DFT-r2SCAN predicts that α-PbO2-type GeO2 (Pbcn) (+1.5% shear strain between [010] and [100]) has a static dielectric constant ε0 of 13.1. As measured, unstrained GeO2 (P42/mnm) has a static permittivity of 14.5 (single crystal, in the basal plane, infrared reflectance).
DFT-r2SCAN predicts that Cd₆TeS₄Se (Cm, no. 8) has a static dielectric constant ε0 of 9.6.
r2SCAN+D3(BJ)-ATM predicts that Na₂LiAlH₆ (Fm3̄m, no. 225) has a static dielectric constant ε0 of 11.0.
r2SCAN+D3(BJ)-ATM gives CaTeO4 (P2/c) (on the lattice of CaWO4) a static dielectric constant ε0 of 10.2.
DFT-r2SCAN gives MgTiSe₃ (R3̄, no. 148) (with the lattice vectors of MgSiSe₃) (remark: doubtful) a static dielectric constant ε0 of 48.8.
DFT-PBEsol predicts that Na₂CaGeCl₆ (R3, no. 146) ((0001) biaxial strain, ε∥ = -2.25%, ε⊥ = 0) has a static dielectric constant ε0 of 10.3.
DFT-r2SCAN gives HfTiGe₂C₄ (P3m1, no. 156) a static dielectric constant ε0 of 16.8.
DFT-r2SCAN gives MgAg₂SiSe₄ (Pmn2₁, no. 31) a static dielectric constant ε0 of 8.4.